Computed values

compound; symmetry; method; ΔHf [eV per atom]; observed
monoclinic EuGd2Te4; P2/m; r²SCAN+rVV10; -1.73; -
HgCrPuO6; C2/c; r²SCAN+U; -1.84; -
orthorhombic Ba2HgS3; Pnma; r²SCAN+rVV10; -1.76; -
orthorhombic LaBeGe2; Cmcm; r²SCAN; -0.56; -
monoclinic P2Se; Pm; r²SCAN+rVV10; 0.01; -
MgPt7; Fm-3m; r²SCAN; -0.35; formation enthalpy -211.2 kJ/mol (powder, 298 K, solution calorimetry in liquid tin)
tetragonal RhPt12Cu3; P4/mmm; r²SCAN; -0.11; -
monoclinic RbK2CrF6; P21/c; r²SCAN+U; -3.10; -
monoclinic Ag2ICl4; C2/m; r²SCAN+rVV10; -0.48; -
Ba8NiAu3; C222; r²SCAN; -0.40; -
NaNpO2(OH)2; P212121; r²SCAN+U; -2.25; -
Mo2AlB2; P4/mbm; r²SCAN; -0.50; -
monoclinic BaZrMoN4; P21/m; r²SCAN; -1.09; -
tetragonal FeCoNi2; I4/mmm; r²SCAN; -0.10; -
tetragonal Hf5N4; I4/m; r²SCAN; -1.70; -
orthorhombic Mn2VO4(OH); Pnma; r²SCAN+U; -2.08; -